crystal, space group, case, expt., functional, remark, result
CaRh2, Fd-3m, "neutral Rh vacancy, 24-atom cell", -, DFT (PBE), -, electronic density of states near the Fermi level (within about 0.4 eV) 0.965 states/eV per atom
SrTe₂ (strontium telluride), Pa3̄, "(001) face, 11.9-Å-thick slab", -, DFT (PBE), -, mean nearest-neighbour (NN) spacing 2.958 angstrom; slab thickness between the outermost nuclei 9.698 angstrom; minimum interatomic distance 2.787 angstrom
CdSnAs2, R-3m, "Ga substituting for Sn, 1 in 7", -, DFT (PBEsol), -, ΔE_sub 0.2 eV
Ti-Mo-Al compound TiMoAl₆, C2/m, "(010) face, 3.8-Å-thick slab", -, DFT (PBE), -, mean nearest-neighbour (NN) spacing 2.617 angstrom; slab thickness between the outermost nuclei 1.982 angstrom; minimum interatomic distance 2.564 angstrom
LiBeBO₃(010) slab, P1̄, 7.9-Å-thick slab, -, DFT (PBEsol), -, VBM depth below vacuum 6.1 eV
W₉Ga₂Si₁₆ (tungsten gallium silicide), P1, intermediate pair, -, DFT (PBE), doubtful, pairwise interaction energy ΔE_int (positive = repulsive) 0.147 eV
ZnTiO₂Cl₂, Pmm2, "atomically thin sheet, thickness of 2 layers", -, PBE+D3(BJ), -, energy of cleavage 0.2 J/m2
Co-Cu compound Co₂Cu, P3̄m1, -, -, DFT-LDA, -, electronic density of states near the Fermi level (within about 0.4 eV) 0.950 states/eV per atom; spin polarization near EF -48.04 %; maximum atom-resolved spin moment 1.504 Bohr magnetons
B33 ZrNi(001) slab, Cmcm, 10.2-Å-thick slab, -, DFT (PBE), -, work function φ 3.9 eV
Ga₅PAs₂Sb₂(112̄0) slab, R3m, 8.2-Å-thick slab, -, DFT (PBEsol), -, surface energy γ 0.6 J/m2
rhombohedral CrCl3, R-3, "sheet, 2 layers", -, DFT-LDA, -, maximum atom-resolved spin moment 2.635 Bohr magnetons; directionally averaged hole effective mass (harmonic mean) 2.707 m₀
ZrGeTe₄, Cmc2₁, "atomically thin sheet, layer number N = 1", -, PBE+D3(BJ), -, electron affinity (EA) 4.0 eV
Li-Pt compound LiPt, P6̄m2, "V_Li⁰ defect, 36-site supercell, μ_Pt at the Pt-rich limit", -, PET-OMAD-S (machine-learned potential), -, ΔEf 0.1 eV
Ni2B, I4/mcm, "(101) surface, 8.0 Å film", -, DFT (r2SCAN), -, mean nearest-neighbour (NN) spacing 2.037 angstrom; slab thickness between the outermost nuclei 6.756 angstrom; minimum interatomic distance 1.990 angstrom
CrMnSb₂ (chromium manganese antimonide), Pnnm, -, -, BLYP, "doubtful: the average over energy may be far from the value at the Fermi level itself, and can even change the other way", spin polarization near EF -14.90 %
Ga₂AlSb₃ (gallium aluminum antimonide), P3m1, -, -, PBE0, -, calculated widest band gap in the vicinity of the Fermi level 1.536 eV; calculated energy gap between occupied and unoccupied states 1.536 eV
CoPtPd4Ni2, R3m, -, -, DFT (PBEsol), doubtful: the cell and its end members may not have kept one structure, "energy of mixing ΔE_mix (reference states: CoPd₂Ni and PtPd₂Ni, both in space group R3m) 1.080 meV/atom"
Co₆MoSi₆ (cobalt molybdenum silicide), P6/mmm, -, -, PET-OMat-S (machine-learned potential), -, bulk modulus B 214 GPa
ZrPtGe, F-43m, "(110) surface, 4.3 Å film", -, DFT (r2SCAN), doubtful: it includes the strain energy of another functional's geometry, surface energy γ 1.9 J/m2
YRu₃B₂ (yttrium ruthenium boride), P6/mmm, "V_Y⁰ defect, supercell of 36 atoms", -, DFT (PBEsol), -, electronic density of states near the Fermi level (within about 0.4 eV) 0.763 states/eV per atom
ZrGe (zirconium germanide), -, "(101̄0)-oriented film, roughly 10 Å in thickness, outermost Ge sites occupied by Al", -, PW91, doubtful, electronic density of states near the Fermi level (within about 0.2 eV) 0.746 states/eV per atom
Ge₂Si(001) slab, Cmcm, 13.1-Å-thick slab passivated with hydrogen, -, HSE06@PBE, -, electron affinity (EA) 3.7 eV
hafnon (HfSiO₄), -, "(110) face, 4.7-Å-thick slab", -, DFT (PBE), -, surface energy γ 1.2 J/m2
Sr2HfSnO6, C2/m, -, -, DFT (PBEsol), -, calculated widest band gap in the vicinity of the Fermi level 4.091 eV; calculated energy gap between occupied and unoccupied states 4.091 eV
rhombohedral AgBiSe2, R-3m, -, volume 24.77 Å³/atom (diffraction), r2SCAN+D4, -, average volume per atom 24 Å^3/atom
NiPb₃P₄ (nickel lead phosphide), I4̄2m, -, -, DFT (PBE), -, average volume per atom 26 Å^3/atom
ZrTiSi2, Pmc21, "(010) surface, 15.4 Å film", -, DFT (PBEsol), -, work function φ 3.8 eV
WSSe, P6̄m2, "Br_Se defect, sublattice concentration 1/8", "WSSe (P3m1): optical gap 1.89 eV (film, 1 layer, 4 K, reflectance contrast and photoluminescence)", DFT (PBEsol), -, calculated widest band gap in the vicinity of the Fermi level 0.358 eV; calculated energy gap between occupied and unoccupied states 0.000 eV
HfGe₂N₄, R3m, "Ge_Hf⁰ defect (6-fold site), supercell size: 28 atoms, reference: pure elements", -, DFT (PBEsol), -, ΔEf 2.9 eV
ZrBeSi (zirconium beryllium silicide), P6₃/mmc, "V_Si⁰ defect, supercell of 24 atoms", -, DFT (PBEsol), -, calculated energy gap between occupied and unoccupied states 0.000 eV
InGaSbP, R3m, -, -, DFT (PBE), -, a-axis length 4.310 angstrom; cell parameter along the c axis 21.01 angstrom; volumetric mass density 4.971 g/cm3; mean nearest-neighbour (NN) spacing 2.512 angstrom; mean interatomic distance between phosphorus and its 4 nearest neighbouring atoms 2.561 angstrom; mean interatomic distance between antimony and its 4 nearest neighbouring atoms 2.709 angstrom
hcp Sr(101̄0) slab, P6₃/mmc, 10.8-Å-thick slab, -, optB86b-vdW, doubtful, electronic density of states near the Fermi level (within about 0.2 eV) 1.396 states/eV per atom